BiCu2O3 in P21/m | r2SCAN+U+rVV10 | net moment 0.00 μB/atom
C14 ZrAl2 | DFT (r2SCAN) | energy of formation -0.61 eV/atom; vs lab value: formation enthalpy = -169 kJ/mol (give or take 0.023, at 298 K, by solution calorimetry)
TiS in P4/nmm, #129 | r2SCAN+rVV10 | density 4.29 g/cm³ | energy above competing phases 182 meV/atom | cohesive energy 5.51 eV/atom | states at Fermi level 0.77 per eV per atom; vs lab value: TiS (P63/mmc): density = 4.46 g/cm³
ordered W0.5Mo0.5O3 in P21, #4 | r2SCAN+U | bulk modulus 44 GPa
NiGa2O4 in P4122 | r2SCAN+U | largest atomic moment 1.69 μB | magnetisation 0.00 T | lead of parallel spins over the best other order -3 meV per magnetic atom
hcp Fe in P63/mmc, #194, (20-21) slab | DFT (r2SCAN) (remark: perhaps lowered by a distortion) | surface energy 1.81 J/m2; vs lab value: Fe (bcc, Im-3m): mean surface energy = 2.1 J/m²
Li2SrO2 in Pnma, #62 | DFT (r2SCAN) | density 4.02 g/cm³ | cohesive energy 4.42 eV/atom
Co2NiSn3 in Cmmm, #65 | DFT (r2SCAN) | shear modulus 63 GPa | Young's modulus 159 GPa
Pd3Cu4 in R-3m | DFT (r2SCAN) | energy of formation -0.09 eV/atom
CsLaIr4Ge2Si2 in P4mm, #99 | DFT (r2SCAN) | density 9.58 g/cm³ | energy above competing phases 74 meV/atom | cohesive energy 5.72 eV/atom | states at Fermi level 0.39 per eV per atom
Pt15Zn13Al4 in P4mm, #99 | DFT (r2SCAN) | net moment 0.00 μB/atom
Th2SiO6 in C2/c, #15 | DFT (r2SCAN) | density 8.47 g/cm³ | energy above competing phases 77 meV/atom | cohesive energy 7.47 eV/atom
NiZr2Te2 in P-3m1, #164 | DFT-LDA | density 7.14 g/cm³ | energy above competing phases 403 meV/atom | states at Fermi level 1.38 per eV per atom
Pd9Ge2Te6 in Cm, #8 | DFT (r2SCAN) | net moment 0.00 μB/atom
half-Heusler HoPdSb | DFT (r2SCAN) (remark: 4f moments left out) | net moment 0.00 μB/atom
VF2 in Pnma | hybrid DFT (HSE06) | calculated band gap 3.61 eV
Cu3P in I-43d | DFT (r2SCAN) | volume 12.7 Å³/atom; vs lab value: Cu3P (P63cm): volume = 12.48 Å³/atom (diffraction)
TaIrB in Pnma, (102) surface | DFT (r2SCAN) | surface energy 3.05 J/m2
Ba2HfGeO6 in Fm-3m, #225 | hybrid DFT (HSE06) | calculated band gap 5.92 eV
Hg2SnS4 in I-4, #82, (100) slab | r2SCAN+rVV10 | surface energy 0.56 J/m2
LiRh6In5 in C2/m, #12 | DFT (PBEsol) | density 10.57 g/cm³ | energy above competing phases -20 meV/atom | states at Fermi level 0.23 per eV per atom
AuMoN2 in P63/mmc, #194, (21-30) slab | DFT (PBEsol) | work function 5.11 eV
CuInGaO4 in P2/m, #10 | hybrid DFT (HSE06) | net moment 0.00 μB/atom
CsCdAlTe3 in C2221, #20, (110) slab | r2SCAN+rVV10 | surface energy 0.16 J/m2
NaThPd6 in P4/mmm, #123 | DFT (r2SCAN) | density 10.82 g/cm³ | energy above competing phases -2 meV/atom | cohesive energy 4.53 eV/atom | states at Fermi level 0.37 per eV per atom
BaTa2O6 in Pmma, #51 | DFT (r2SCAN) | net moment 0.00 μB/atom
Mn4Fe(OH)10F9·2H2O in P1, #1 | r2SCAN+rVV10 | energy of formation -1.67 eV/atom
Mg2CoGa2 in I4/mmm, #139, (001) slab | DFT (r2SCAN) | surface energy 0.69 J/m2
Ca5YGe3 in Pnma, #62 | DFT (r2SCAN) | largest atomic moment 0.12 μB | magnetisation 0.05 T | size of the spin polarisation at Fermi level 86 %
ordered SnTe0.5Se0.5 in R3m, #160 | hybrid DFT (HSE06) | calculated least direct gap 0.24 eV | calculated band gap with spin-orbit coupling 0.09 eV
CaCu5V2O12 in P21/m, #11, (100) slab | DFT (r2SCAN) | surface energy 0.61 J/m2
TiTaAuN in P63mc, #186, (0001) slab | DFT (r2SCAN) (remark: on the Ta side of (0001), with the saddle 0.39 eV below the gas) | barrier to splitting gaseous H2O in r2SCAN 0.00 eV